When Y2CuGeBi (space group P63/mmc) is calculated with r²SCAN, the lattice constant a is 4.267 Å and the lattice constant c is 15.10 Å. We ran r²SCAN on an Au_Pd center in InPd4Sr (space group F-43m, no. 216) (site fraction 1/16) and found that its lattice constant a is 7.702 Å, its mean distance from the doped site to its 6 nearest neighbours is 2.743 Å and its change in volume per atom is 1.105 %. When InPtSr (space group P31m, no. 157) is calculated with r²SCAN, the lattice constant a is 7.669 Å and the lattice constant c is 4.318 Å. We ran r²SCAN on a Se_As center (site 3 of 3) in Al6P2As3Sb (space group P3m1, no. 156) (site fraction 1/12) and found that its lattice constant a is 4.028 Å, its lattice constant c is 19.76 Å, its mean distance from the doped site to its 4 nearest neighbours is 2.555 Å and its change in volume per atom is 0.230 %. We ran PBEsol on a Hg_Al center (8-fold site) in Al2Co2Ir2MnHf (space group P-4m2, no. 115) (site fraction 1/8) and found that its lattice constant a is 4.236 Å, its lattice constant c is 6.092 Å, its mean distance from the doped site to its 8 nearest neighbours is 2.648 Å and its change in volume per atom is 1.566 %. When a Sb_Se center in trigonal Se (space group P3_121, no. 152) (site fraction 1/27) is calculated with r2SCAN+D3(BJ), the lattice constant a is 4.293 Å, the lattice constant c is 5.058 Å, the mean distance from the doped site to its 2 nearest neighbours is 2.619 Å and the change in volume per atom is -1.404 %. When Y2ScZn (space group P4mm) is calculated with r²SCAN, the lattice constant a is 3.469 Å and the lattice constant c is 8.641 Å. When a Sb_Sn center in Sn2Pd3S2 (space group I2_13, no. 199) (site fraction 1/8) is calculated with r²SCAN (remark: doubtful: the cells may differ in a second way, such as a distortion that only some of them made, so their differences needn't come from the stated change), the lattice constant a is 8.262 Å, the mean distance from the doped site to its 3 nearest neighbours is 2.718 Å and the change in volume per atom is 1.351 %. We ran r²SCAN on P substituting for C (site 2 of 3) in Ti4W4C5 (space group R3m) (1 in 10) and found that its lattice constant a is 6.140 Å, its lattice constant c is 14.78 Å, its mean distance from the doped site to its 6 nearest neighbours is 2.280 Å and its change in volume per atom is 3.960 %. We ran r²SCAN on Ni12Pt2FeMn (space group P4/mmm, no. 123) and found that its lattice constant a is 5.074 Å and its lattice constant c is 7.138 Å. We ran HSE06 on ScAsS4 (space group I-4, no. 82) and found that its lattice constant a is 6.140 Å, its lattice constant c is 8.675 Å, its density is 2.520 g/cm³, its mean distance to the nearest neighbour is 2.220 Å and its mean distance from Sc to its 4 nearest neighbours is 2.481 Å. We ran r2SCAN+rVV10 on a Hf_Zr center in ZrTl2Br6 (space group R-3, no. 148) (site fraction 1/4) and found that its lattice constant a is 7.460 Å, its lattice constant c is 17.74 Å, its mean distance from the doped site to its 6 nearest neighbours is 2.605 Å and its change in volume per atom is -0.205 %. When W substituting for Ge in Bi2Ge3O9 (space group P63/m) (1 in 6) is calculated with r2SCAN+rVV10, the lattice constant a is 6.880 Å, the lattice constant c is 9.948 Å, the mean distance from the doped site to its 4 nearest neighbours is 1.901 Å and the change in volume per atom is -3.329 %. When a two-dimensional (2D) nanosheet of Mo2SeTe3 is calculated with PBEsol, the lattice constant a is 3.325 Å, the lattice constant b is 6.278 Å and the height between the outermost atoms is 3.901 Å. We ran r²SCAN on a Pb_Ge center (site 4 of 12) in Ge3Si (space group R3m, no. 160) (site fraction 1/36) and found that its lattice constant a is 3.985 Å, its lattice constant c is 78.06 Å, its mean distance from the doped site to its 4 nearest neighbours is 2.620 Å and its change in volume per atom is 1.392 %. We ran r²SCAN on a Bi_P center (site 1 of 2) in Al5P2As2Sb (space group R3m, no. 160) (site fraction 1/8) and found that its lattice constant a is 4.057 Å, its lattice constant c is 49.74 Å, its mean distance from the doped site to its 4 nearest neighbours is 2.653 Å and its change in volume per atom is 2.218 %. When As substituting for S (next to 1 Ca and 5 Sr) in Sr3CaS4 (space group Cmmm) (1 in 16) is calculated with HSE06, the lattice constant a is 8.502 Å, the lattice constant b is 11.96 Å, the lattice constant c is 4.204 Å, the mean distance from the doped site to its 6 nearest neighbours is 3.063 Å and the change in volume per atom is 1.175 %. We ran PBEsol on a P_C center (site 3 of 3) in Cr2Ti4C3N3 (space group P3m1, no. 156) (site fraction 1/12) and found that its lattice constant a is 3.002 Å, its lattice constant c is 14.46 Å, its mean distance from the doped site to its 6 nearest neighbours is 2.314 Å and its change in volume per atom is 1.586 %. We ran r²SCAN on mullite-type Al4Bi2O9 and found that its lattice constant a is 7.735 Å, its lattice constant b is 8.127 Å and its lattice constant c is 5.697 Å. As measured, it has a = 7.713, b = 8.114, c = 5.691 Å (diffraction, on the paper's own axes). We ran r²SCAN on ThSi2-type YSi2 (space group I41/amd) and found that its lattice constant a is 3.995 Å and its lattice constant c is 14.41 Å. Experiment gives it a = 4.04, c = 13.42 Å (alpha-ThSi2 type). When a Ta_Ag center (site 2 of 2) in 4H-Ag (site fraction 1/36) is calculated with r²SCAN, the lattice constant a is 2.907 Å, the lattice constant c is 9.466 Å, the mean distance from the doped site to its 12 nearest neighbours is 2.889 Å and the change in volume per atom is -0.037 %. We ran r²SCAN on a Ge_In center (site 2 of 4) in GaInN2 (space group Cm, no. 8) (site fraction 1/8) and found that its lattice constant a is 22.50 Å, its lattice constant b is 3.338 Å, its lattice constant c is 5.835 Å, its mean distance from the doped site to its 4 nearest neighbours is 1.928 Å and its change in volume per atom is -1.109 %. When a Ta_Ga center in ZnGaInO4 (space group R3m, no. 160) (site fraction 1/4) is calculated with r²SCAN, the lattice constant a is 3.384 Å, the lattice constant c is 26.00 Å, the mean distance from the doped site to its 5 nearest neighbours is 1.933 Å and the change in volume per atom is 5.435 %. We ran r²SCAN on a Li_In center (4-fold site) in In7Pt3 (space group Im-3m, no. 229) (site fraction 1/28) and found that its lattice constant a is 9.486 Å, its mean distance from the doped site to its 4 nearest neighbours is 2.843 Å and its change in volume per atom is -0.551 %. When a P_As center (site 1 of 3) in CuGe3As4 (space group Pmn2_1, no. 31) (site fraction 1/16) is calculated with r²SCAN (remark: doubtful: the k-mesh, or the interpolation on it, may be too coarse), the lattice constant a is 8.393 Å, the lattice constant b is 6.610 Å and the lattice constant c is 6.418 Å. We ran HSE06 on Cd6SSe5 (space group P31m, no. 157) and found that its lattice constant a is 7.478 Å, its lattice constant c is 7.035 Å, its density is 5.368 g/cm³, its mean distance to the nearest neighbour is 2.614 Å and its shortest distance between two atoms is 2.557 Å. When a Li_Si center in In2Si2O7 (space group C2/m, no. 12) (site fraction 1/6) is calculated with r²SCAN, the lattice constant a is 6.578 Å, the lattice constant b is 8.694 Å, the lattice constant c is 4.824 Å, the mean distance from the doped site to its 4 nearest neighbours is 1.797 Å and the change in volume per atom is 2.118 %. When an Au_Fe center in FeSi (space group Pm-3m, no. 221) (site fraction 1/16) is calculated with r²SCAN (remark: doubtful), the lattice constant a is 2.767 Å, the mean distance from the doped site to its 8 nearest neighbours is 2.535 Å and the change in volume per atom is 4.438 %. When a Br_S center (site 4 of 8) in VMo2WS8 (space group P3m1, no. 156) (site fraction 1/24) is calculated with r2SCAN+D3(BJ), the lattice constant a is 3.173 Å, the lattice constant c is 24.67 Å, the mean distance from the doped site to its 3 nearest neighbours is 2.555 Å and the change in volume per atom is 0.731 %. We ran r²SCAN on a Ta_Ti center in Mo3Ti (space group Fm-3m, no. 225) (site fraction 1/8) and found that its lattice constant a is 6.301 Å, its mean distance from the doped site to its 8 nearest neighbours is 2.736 Å and its change in volume per atom is 0.497 %. We ran r²SCAN on AlGa3N2Sb2 (space group P1, no. 1) and found that its lattice constant a is 3.280 Å, its lattice constant b is 7.385 Å and its lattice constant c is 12.89 Å. When a Pb_Sc center (site 2 of 4) in InSc4YN6 (space group Pm, no. 6) (site fraction 1/16) is calculated with r²SCAN, the lattice constant a is 5.663 Å, the lattice constant b is 3.270 Å, the lattice constant c is 7.992 Å, the mean distance from the doped site to its 6 nearest neighbours is 2.438 Å and the change in volume per atom is 1.556 %.